DFT results

Sn2ZrTiO6 (P4mm); GW (G₀W₀@PBE); calculated band gap 2.21 eV
indium scandium nitride (InSc₄N₅) (I4/m, tetragonal); r2SCAN+D3(BJ)-ATM; volume 11.5 Å³/atom
LiAgCl2 (R-3m); DFT (PBEsol); density 3.632 g/cm³; mean distance to the nearest neighbour 2.356 Å; lattice constant a 3.663 Å; lattice constant c 21.92 Å; mean distance from the Cl site to its 4 nearest neighbours 2.457 Å
indium gallium aluminum oxide (InGa₂AlO₆) (Cm, monoclinic), uniaxial ε_[010] = +3%, ε_⊥ = 0; DFT (PBEsol); calculated band gap 2.05 eV
Si₃C₅, two-dimensional crystal; HSE06@PBE; calculated band gap 1.63 eV
lead titanium tin oxide (Pb₂TiSnO₆) (Fm3̄m, cubic); DFT (PBE); lattice constant a 8.085 Å; density 8.508 g/cm³; mean distance to the nearest neighbour 2.159 Å
iron cobalt nitride (Fe₂Co₂N) (P4/mmm, tetragonal), biaxially strained by -1.6% in the (001) plane; DFT (PBE); density of states within about 0.2 eV of the Fermi level 0.890 states/eV per atom; spin polarisation near the Fermi level -48.90 %; largest spin moment on one atom 2.119 μB; energy relative to the unstrained cell 6.893 meV/atom; mean in-plane stress, positive in tension -6.779 GPa
FeCoB (Cm); DFT (PBE); magnetic moment 0.99 μB/atom
HfGeO₄ (Cmmm, orthorhombic), -0.75% [010] uniaxial strain; DFT (PBE); volume 11.2 Å³/atom [lab value: unstrained HfGeO4 (I41/a): volume = 10.34 Å³/atom (diffraction)]
MoTe2, sheet; PET-OMAD-S (machine-learned potential); mean in-plane Young's modulus of the sheet 87.73 N/m
Ti3AlO6 (R3); SevenNet-l3i5 (machine-learned potential); lowest optical phonon at the zone centre (negative if imaginary) 173.7 cm⁻¹
Mg4SnSiO8 (F-43m); DFT (PBEsol) (remark: doubtful); hole mass (harmonic mean over directions) 3.402 m_e
LaSb₅O₁₂ (R3̄m, rhombohedral); DFT (PBEsol); lattice constant a 7.309 Å; lattice constant c 16.46 Å; density 6.147 g/cm³; mean distance to the nearest neighbour 2.027 Å; shortest distance from O to its first shell of neighbours 1.990 Å; longest distance from O to its first shell of neighbours 1.990 Å [lab value: a = 7.271, c = 16.467 Å (293 K, diffraction)]
vanadium molybdenum phosphide (VMoP₂) (P6̄m2, hexagonal); DFT (PBE); formation energy -0.48 eV/atom
fluorite-type SiO2 (Fm-3m); PW91; calculated smallest direct gap 2.046 eV [lab value: SiO2 (P42/mnm): optical gap = 8.75 eV (single crystal, 290 K, optical absorption threshold)]
hcp La (P63/mmc); DFT (PBEsol); volume 34.5 Å³/atom [lab value: La (Fm-3m): volume = 37.13 Å³/atom (diffraction)]